First-principles data

At the PBEsol level, HfTi3O8 (P2) (+1% uniaxial strain along [001]) shows a lattice constant a of 4.617 Å, a cell parameter along the b axis of 5.542 Å, a c-axis length of 5.010 Å, a mass per unit volume of 5.831 g/cm3, a mean NN distance of 1.894 Å and a minimum first-shell distance around O of 1.862 Å.
At the PBE level, IMgNZn (R3m, rhombohedral) shows a lattice constant a of 3.521 Å, a c-axis length of 19.59 Å, a mass per unit volume of 5.461 g/cm3, a mean NN distance of 2.410 Å, a minimum first-shell distance around Zn of 2.186 Å and a d_max from Zn to its first coordination shell of 2.186 Å.
At the PBEsol level, bismuth scandate (BiScO3) (P4mm, tetragonal) shows a lattice constant a of 3.802 Å, a c-axis length of 4.928 Å, a mass per unit volume of 7.038 g/cm3, a mean NN distance of 2.057 Å, a minimum first-shell distance around Sc of 1.932 Å and a d_max from Sc to its first coordination shell of 2.053 Å.
According to PBEsol, Ba2InTaO6 (P4/mmm) (-0.5% biaxial strain in the (110) plane) has a lattice constant a of 4.109 Å, a c-axis length of 8.375 Å, a mass per unit volume of 7.826 g/cm3, a mean NN distance of 2.170 Å, a minimum first-shell distance around Ba of 2.817 Å and a d_max from Ba to its first coordination shell of 3.054 Å.
At the PBEsol level, ordered Zr0.75Hf0.25O2 (Amm2, orthorhombic) ((001)-plane biaxial strain: +1.5%) shows a lattice constant a of 3.633 Å, a cell parameter along the b axis of 7.264 Å, a c-axis length of 10.27 Å, a mass per unit volume of 7.109 g/cm3, a mean NN distance of 2.085 Å and a minimum first-shell distance around O of 2.075 Å.
According to r2SCAN, Cu3NiRu (I4mm, tetragonal) ((110)-plane biaxial strain: -1.6%) has a lattice constant a of 2.532 Å, a c-axis length of 18.16 Å, a mass per unit volume of 10.01 g/cm3, a mean NN distance of 2.472 Å, a minimum first-shell distance around Ni of 2.435 Å and a d_max from Ni to its first coordination shell of 2.532 Å.
At the r2SCAN level, MoSi6W2 (C222, orthorhombic) shows a lattice constant a of 4.582 Å, a cell parameter along the b axis of 7.942 Å, a c-axis length of 6.600 Å, a mass per unit volume of 8.742 g/cm3, a mean NN distance of 2.559 Å and a minimum first-shell distance around Mo of 2.568 Å.
According to PBE+D3(BJ), ordered In0.125Ga0.875Se0.875S0.125 (P3m1, trigonal) ([11-20] axis strained uniaxially by +1%) has a lattice constant a of 3.791 Å, a c-axis length of 31.95 Å, a mass per unit volume of 4.930 g/cm3, a mean NN distance of 2.477 Å, a minimum first-shell distance around Se of 2.484 Å and a d_max from Se to its first coordination shell of 2.494 Å.
According to PBEsol, Zr2NiZnGe2 (Immm) (-2.4% biaxial strain in the (010) plane) has a lattice constant a of 3.624 Å, a cell parameter along the b axis of 3.905 Å, a c-axis length of 13.21 Å, a mass per unit volume of 8.027 g/cm3, a mean NN distance of 2.561 Å and a minimum first-shell distance around Ni of 2.460 Å.
According to PBEsol, FeMo2 (P-3m1, trigonal) (ordered P-3m1 structure with 67% unlike-atom pairs) has a lattice constant a of 4.284 Å, a c-axis length of 5.248 Å, a mass per unit volume of 9.865 g/cm3 and a mean NN distance of 2.581 Å.
According to PBE+D3(BJ), CdO6Sn5 (Cm, monoclinic) ([100] axis strained uniaxially by -1.5%) has a lattice constant a of 10.16 Å, a cell parameter along the b axis of 5.471 Å, a c-axis length of 7.664 Å, a mass per unit volume of 6.462 g/cm3, a mean NN distance of 2.201 Å and a minimum first-shell distance around O of 2.147 Å.
According to PBE, CNNbZr (R3m, rhombohedral) (pressure: 2.5 GPa) has a lattice constant a of 3.202 Å, a c-axis length of 15.77 Å, a mass per unit volume of 7.477 g/cm3, a mean NN distance of 2.245 Å, a minimum first-shell distance around N of 2.270 Å and a d_max from N to its first coordination shell of 2.310 Å.
At the PBE level, BC8 carbon (pressure: 2.5 GPa) shows a lattice constant a of 4.469 Å, a mass per unit volume of 3.576 g/cm3, a mean NN distance of 1.455 Å and a mean bond length between the C site and its 4 nearest neighbours of 1.585 Å. Measurements on C (phase not stated) at ambient pressure find a density of 2.27 g/cm³.
According to PBE, ordered Hf0.5Ti0.5O2 (I-4m2, tetragonal) has a lattice constant a of 3.919 Å, a c-axis length of 10.16 Å, a mass per unit volume of 6.179 g/cm3, a mean NN distance of 1.998 Å, a minimum first-shell distance around Hf of 2.036 Å and a d_max from Hf to its first coordination shell of 2.161 Å. Measurements on Hf0.5Ti0.5O2 (Pbcn) find a density of 7.21 g/cm³.
According to PBEsol, Ge6NbTa2 (C222, orthorhombic) ((010)-plane biaxial strain: +2%) has a lattice constant a of 5.035 Å, a cell parameter along the b axis of 8.473 Å, a c-axis length of 6.888 Å, a mass per unit volume of 10.06 g/cm3, a mean NN distance of 2.700 Å and a minimum first-shell distance around Ta of 2.710 Å.
At the PBE+D3(BJ) level, MgO2Sn (P4mm, tetragonal) (pressure: 4 GPa) shows a lattice constant a of 3.904 Å, a c-axis length of 12.06 Å, a mass per unit volume of 4.741 g/cm3, a mean NN distance of 2.086 Å, a minimum first-shell distance around Sn of 2.233 Å and a d_max from Sn to its first coordination shell of 2.262 Å.
According to PBE, Hg3S2Se (P3m1, trigonal) (pressure: 2 GPa) has a lattice constant a of 4.246 Å, a c-axis length of 10.43 Å, a mass per unit volume of 7.596 g/cm3, a mean NN distance of 2.580 Å, a minimum first-shell distance around Hg of 2.552 Å and a d_max from Hg to its first coordination shell of 2.674 Å.
At the PBE level, ordered Hf0.25Zr0.5Ti0.25O2 (P-42m, tetragonal) ((001)-plane biaxial strain: -1.5%) shows a lattice constant a of 5.025 Å, a c-axis length of 5.155 Å, a mass per unit volume of 6.849 g/cm3, a mean NN distance of 1.997 Å, a minimum first-shell distance around Ti of 1.865 Å and a d_max from Ti to its first coordination shell of 1.865 Å.
At the PBE level, cadmium metasilicate (CdSiO3) (C2/m, monoclinic) (pressure: 6 GPa) shows a lattice constant a of 12.73 Å, a cell parameter along the b axis of 2.869 Å, a c-axis length of 6.031 Å, a mass per unit volume of 5.887 g/cm3 and a mean NN distance of 1.808 Å. When CdSiO3 (phase not stated) at ambient pressure is measured, the density is 4.9 g/cm³.
At the PBEsol level, CaMg14Nb (P-6m2, hexagonal) ((0001)-plane biaxial strain: +0.8%) shows a lattice constant a of 6.470 Å, a c-axis length of 10.14 Å, a mass per unit volume of 2.137 g/cm3, a mean NN distance of 3.065 Å, a minimum first-shell distance around Ca of 3.236 Å and a d_max from Ca to its first coordination shell of 3.245 Å.
According to PBEsol, tantalum arsenide (TaAs) (I41md, tetragonal) ((001)-plane biaxial strain: -1%) has a lattice constant a of 3.398 Å, a c-axis length of 11.73 Å, a mass per unit volume of 12.55 g/cm3, a mean NN distance of 2.592 Å, a minimum first-shell distance around As of 2.592 Å and a d_max from As to its first coordination shell of 2.593 Å. Measurements on unstrained TaAs (body-centred tetragonal NbAs type, I41md) find a = 3.435, c = 11.641 Å (literature crystal structure determination).
According to PBE, L10 NiZn ((001)-plane biaxial strain: +1%) has a lattice constant a of 2.738 Å, a c-axis length of 3.240 Å, a mass per unit volume of 8.482 g/cm3, a mean NN distance of 2.524 Å, a minimum first-shell distance around Ni of 2.524 Å and a d_max from Ni to its first coordination shell of 2.738 Å. As measured, unstrained NiZn (β1, tetragonal AuCu type, P4/mmm) has a = 2.76, c = 3.22 Å.
At the PBEsol level, NbRu2Ti (P4/mmm, tetragonal) ((001)-plane biaxial strain: +2%) shows a lattice constant a of 4.462 Å, a c-axis length of 3.029 Å, a mass per unit volume of 9.442 g/cm3, a mean NN distance of 2.696 Å, a minimum first-shell distance around Ti of 2.696 Å and a d_max from Ti to its first coordination shell of 2.696 Å.
At the r2SCAN level, AgBaBi (P63/mmc, hexagonal) (pressure: 1 GPa) shows a lattice constant a of 4.956 Å, a c-axis length of 9.190 Å, a mass per unit volume of 7.716 g/cm3, a mean NN distance of 3.131 Å, a minimum first-shell distance around Bi of 2.861 Å and a d_max from Bi to its first coordination shell of 2.861 Å. Experiment gives AgBaBi (P63/mmc) at ambient pressure a = 4.949, c = 9.132 Å (powder XRD).
According to PBE, CoMgNi (Amm2, orthorhombic) has a lattice constant a of 7.748 Å, a cell parameter along the b axis of 4.807 Å and a c-axis length of 8.480 Å.
According to PBE+U, Li3V4FeO12 (C2) has a lattice constant a of 10.80 Å, a cell parameter along the b axis of 8.532 Å, a c-axis length of 5.643 Å and an angle between the a and c axes of the conventional cell of 112.0 deg.
According to PBEsol, MgS6Sb2Ti (R3, rhombohedral) has a lattice constant a of 6.602 Å, a c-axis length of 17.11 Å, a mass per unit volume of 3.918 g/cm3 and a mean NN distance of 2.476 Å.
According to r2SCAN, Ba2O9SrTi3 (Cmmm, orthorhombic) has a lattice constant a of 5.618 Å, a cell parameter along the b axis of 16.84 Å, a c-axis length of 3.969 Å, a mass per unit volume of 5.749 g/cm3, a mean NN distance of 2.142 Å and a minimum first-shell distance around Ti of 1.971 Å.
According to PBE, SnGe2Se2Te (P3m1) has a lattice constant a of 4.147 Å, a c-axis length of 10.71 Å, a mass per unit volume of 5.722 g/cm3, a mean NN distance of 2.802 Å, a minimum first-shell distance around Te of 2.842 Å and a d_max from Te to its first coordination shell of 2.842 Å.
At the PBE+D3(BJ) level, ordered MoSe0.5Te1.5 (P3m1, trigonal) shows a lattice constant a of 3.440 Å, a c-axis length of 13.44 Å, a mass per unit volume of 7.880 g/cm3, a mean NN distance of 2.657 Å, a minimum first-shell distance around Te of 2.706 Å and a d_max from Te to its first coordination shell of 2.718 Å.
According to r2SCAN, F4KNaNi (Fmm2, orthorhombic) has a lattice constant a of 5.572 Å, a cell parameter along the b axis of 5.576 Å, a c-axis length of 12.40 Å, a mass per unit volume of 3.392 g/cm3, a mean NN distance of 2.106 Å and a minimum first-shell distance around K of 2.443 Å.
At the PBEsol level, Cu2SSe (P3m1) shows a lattice constant a of 3.807 Å, a c-axis length of 16.84 Å, a mass per unit volume of 5.615 g/cm3, a mean NN distance of 2.270 Å, a minimum first-shell distance around S of 2.115 Å and a d_max from S to its first coordination shell of 2.296 Å.